LiSbTe2 [P4mm] | SCAN (remark: doubtful: the gap is so narrow that the bands may be crossed or inverted) | calculated min. direct gap: 0.017 eV
tetragonal Ag1 C2 K1 [No. 123], biaxially strained by -0.75% in the (110) plane | HISS | calculated min. direct gap: 3.969 eV | E(ε) − E(0): 1.405 meV atom⁻¹ | average of the two in-plane principal stresses (tension taken as positive): -1.256 GPa
tetragonal Cl8 Hf1 Th1 [No. 119], biaxially strained by +0.5% in the (110) plane | DD-RSH-CAM | calculated min. direct gap: 5.895 eV
orthorhombic Al2 B3 N5 [No. 44] | DFT-HSE06 | calculated min. direct gap: 4.613 eV
cubic tin disulfide [No. 227], sheared by +1.8% between the [001] and [110] axes | PBEsol+D3 | calculated min. direct gap: 1.183 eV [observed: unstrained SnS2 (CdI2 type, P-3m1): smallest direct gap = 2.88 eV (single crystal, forbidden direct transitions, optical absorption)]
tetragonal ordered Mg0.5Zn0.5O [No. 129] | DFT-r2SCAN | calculated min. direct gap: 3.758 eV [observed: Mg0.5Zn0.5O (alloy, P63mc): band gap = 4.5 eV (film)]
tetragonal ordered Mg0.4Zn0.6O [No. 139] | TASK | calculated min. direct gap: 4.571 eV [observed: Mg0.4Zn0.6O (alloy, wurtzite, P63mc): optical gap = 4.35 eV (film, 298 K, approximate, excitonic absorption edge, barrier layers, optical transmittance)]
tetragonal sodium cadmium phosphate [No. 82], under biaxial strain of +3% in the (100) plane, other dimensions fixed | DFT-HSE06 | calculated min. direct gap: 5.179 eV
Al5P4Sb [I-4], -1.5% biaxial strain in the (001) plane | MGGAC | calculated min. direct gap: 2.259 eV
wurtsalt ZnZrN2 [P3m1], at 2.5 GPa | CAM-B3LYP | calculated min. direct gap: 6.991 eV
chalcopyrite AgAlS2 [I-42d], +2.4% biaxial strain in the (001) plane, other dimensions held | GLLB-SC | calculated min. direct gap: 3.617 eV [observed: unstrained AgAlS2 (chalcopyrite, I-42d): band gap = 3.13 eV]
tetragonal Ag4 Br5 Na1 [No. 139], biaxially strained by -0.8% in the (001) plane | DFT-HSE06 | calculated min. direct gap: 3.574 eV | E(ε) − E(0): 0.503 meV atom⁻¹ | average of the two in-plane principal stresses (tension taken as positive): -0.412 GPa
tetragonal ordered Cs0.5Rb0.5BrF [No. 107], pressurized to 2 GPa | B3LYP+SOC | calculated min. direct gap: 3.850 eV
rhombohedral As1 Cd1 Sc1 Se1 [No. 160], lattice fixed to that of CdYAsSe | DFT-PBEsol | calculated min. direct gap: 1.581 eV
tetragonal Cd1 Sn1 Te4 Zn2 [No. 82], +1.5% [001] uniaxial strain | DFT (LDA) | calculated min. direct gap: 1.126 eV
rhombohedral H6 In2 Ra1 [No. 160] | N12 | calculated min. direct gap: 2.142 eV
rhombohedral F8 Li6 Sr1 [No. 148] | DFT-PBEsol | calculated min. direct gap: 7.430 eV
CuPt-ordered In0.5Al0.5P [No. 160] | DSH | calculated min. direct gap: 2.443 eV [observed: In0.5Al0.5P (alloy, F-43m): smallest direct gap = 2.61 eV (film, 6e+17 carriers per cm³, p-type cladding layer in laser structure, photoreflectance)]
BaZnAsH [P3m1], on the lattice of BaZnPH | DFT-r2SCAN | calculated min. direct gap: 1.895 eV
monoclinic lutetium oxyfluoride [No. 14] | vdW-DF-cx | calculated min. direct gap: 4.794 eV
monoclinic scandium niobate [No. 15], lattice fixed to that of LuNbO4 | DFT-r2SCAN | calculated min. direct gap: 3.874 eV [observed: ScNbO4 (P2/c): optical gap = 4.8 eV (from a fit with excitons, not a Tauc plot, at room temperature, by diffuse reflectance, on a powder)]
monoclinic Cd2 Mg1 S1 Te2 [No. 8] | DFT-PBEsol | calculated min. direct gap: 0.967 eV
rhombohedral Mg1 S3 Si1 [No. 148] | evGW0@r2SCAN | calculated min. direct gap: 3.334 eV
orthorhombic Mg1 Pb2 S1 Se2 [No. 44], +1.5% [100] uniaxial strain | M11 | calculated min. direct gap: 6.006 eV
HgCd3S3Te [R3m], on the lattice of HgZn3S3Te | DFT-HSE06 | calculated min. direct gap: 0.267 eV
orthorhombic scandia [No. 71], lattice fixed to that of Ti2O3 | DFT-r2SCAN | calculated min. direct gap: 3.663 eV [observed: unstrained Sc2O3 (cubic, Ia-3): band gap = 6.0 eV]
MgCdZn2Se4 [Amm2] | DFT-HSE06 | calculated min. direct gap: 2.268 eV
orthorhombic tellurium dioxide [No. 41] | rVV10 (remark: doubtful: the gap is so narrow that the bands may be crossed or inverted) | calculated min. direct gap: 1.106 eV [observed: TeO2 (alpha-TeO2 (paratellurite), P41212): smallest direct gap = 3.79 eV (powder, diffuse reflectance spectroscopy)]
triclinic In2 O3 S3 Si2 [No. 1], -1% [001] uniaxial strain | B3PW91 | calculated min. direct gap: 3.244 eV
orthorhombic Ag1 La1 Se3 Sr1 [No. 63] | PBE0 | calculated min. direct gap: 3.230 eV
orthorhombic Cu2 Se2 Si1 Te1 [No. 44] | DFT-HSE06 | calculated min. direct gap: 1.152 eV | hole effective mass mh* harmonically averaged over directions: 0.270 m_e
cubic Cs2 Ir1 Na1 O6 [No. 225] | DFT-HSE06 | calculated min. direct gap: 1.486 eV